DFT results

crystal & symmetry & case & theory & remark & result & expt. \\
\hline
Co$_2$ScSn & I4/mmm & - & DFT-r2SCAN & - & enthalpy of formation -0.33 eV per atom & - \\
IO$_6$Si$_3$ & R$\bar{3}$m & - & DFT-r2SCAN & - & enthalpy of formation -2.70 eV per atom & - \\
Na$_3$P$_3$Zn$_2$ & Imma & NM calculation & DFT-r2SCAN & - & volume 19.7 Å3/atom & - \\
beryllium telluride & P4$_2$/mnm & - & r2SCAN+rVV10 & - & enthalpy of formation -0.38 eV per atom & - \\
La2Cr2B3 & C2/m & - & DFT-r2SCAN & - & maximum local magnetic moment 1.96 μB; magnetic polarization J 0.00 T; absolute value of the spin polarization at E$_F$ 0.00 %; energy change from FM to the most stable non-FM ordering -94 meV per magnetic atom & - \\
BiGeSe$_4$ & P2$_1$/c & - & r2SCAN+rVV10 & - & enthalpy of formation -0.27 eV per atom & - \\
Al$_3$Cu$_2$FeTe$_8$Zn(114) surface & P$\bar{4}$2$_1$m & - & r2SCAN+rVV10 & may be polar & specific surface energy 0.56 J/m² & - \\
B2TeS2 & P2/m & - & r2SCAN+rVV10 & - & calculated E$_g$ 0.00 eV & - \\
GeHf$_2$N$_4$ & Pnma & - & DFT-HSE06 & - & calculated smallest valence-to-conduction band separation at the same k-point 2.97 eV; calculated density 9.25 g/cm3 & - \\
SrTe & P4/nmm & - & r2SCAN+rVV10 & - & enthalpy of formation -1.80 eV per atom & - \\
S$_4$Sc$_2$Ti & Fd$\bar{3}$m & - & DFT-r2SCAN & - & calculated density 2.90 g/cm3; cohesive energy 5.40 eV per atom & - \\
Be$_3$Bi$_2$P$_4$ & P2$_1$2$_1$2 & - & r2SCAN+rVV10 & - & total magnetic moment per atom 0.00 μ_B/atom & - \\
CuO$_3$Tc & Cc & - & r2SCAN+U & - & maximum local magnetic moment 1.49 μB; magnetic polarization J 0.00 T & - \\
MoO$_4$Sr$_2$ & I4/mmm & - & r2SCAN+U & - & shear modulus of elasticity 72 GPa; Young modulus 183 GPa & - \\
WSe3 & P63/mcm & - & r2SCAN+rVV10 & - & enthalpy of formation -0.13 eV per atom & - \\
BeCoCu(100) surface & P4/mmm & - & DFT-PBEsol & - & vacuum work function 4.37 eV & - \\
La2Co2S5 & Cmc21 & - & r2SCAN+rVV10 & - & enthalpy of formation -1.57 eV per atom & - \\
As$_5$SnTa$_4$ & C2/m & - & r2SCAN+rVV10 & - & calculated density 10.70 g/cm3; energy relative to the most stable decomposition products 47 meV atom⁻¹; cohesive energy 5.73 eV per atom; total DOS at the Fermi energy 0.19 per eV per atom & - \\
InLi$_5$Te$_4$ & P$\bar{4}$2m & - & r2SCAN+rVV10 & - & calculated density 4.09 g/cm3; energy relative to the most stable decomposition products 80 meV atom⁻¹; cohesive energy 3.00 eV per atom & - \\
CrC & P63/mmc & - & r2SCAN+rVV10 & - & volume 8.6 Å3/atom & - \\
GaN$_3$Sc$_2$ & Cmc2$_1$ & - & DFT-r2SCAN & - & total magnetic moment per atom 0.00 μ_B/atom & - \\
BaCaBe4P4 & Cmmm & - & DFT-r2SCAN & - & enthalpy of formation -0.81 eV per atom & - \\
GeSb$_2$Zn(111) surface & P2$_1$/c & - & r2SCAN+rVV10 & - & specific surface energy 0.44 J/m² & - \\
Heusler Co$_2$FeSi & - & - & DFT-r2SCAN & - & maximum local magnetic moment 3.10 μB; magnetic polarization J 1.59 T; absolute value of the spin polarization at E$_F$ 71 %; energy change from FM to the most stable non-FM ordering 185 meV per magnetic atom & ordered moment = 2.6 μB (L2_1 full Heusler, for Fe, 300 K, XMCD at L2), saturation magnetisation = 1.546 T (bulk) \\